DFT results

θ-Al₂O₃
functional: PBEsol
calculated lowest direct bandgap: 4.831 eV
measured: Al2O3 (R-3c): band gap 8.8 eV

Ag₃AsCa₃P₂ in P6̄, No. 174
functional: PBEsol
mean atomic volume: 19.6 Å³ per atom